{"compound": "4H-SZn", "system": "starting from P63mc structure 2", "experiment": "volume 19.81 Å³/atom (4-layer polytype, diffraction)", "method": "PET-OMAD-S (machine-learned potential)", "atomic volume [Å^3/atom]": 19}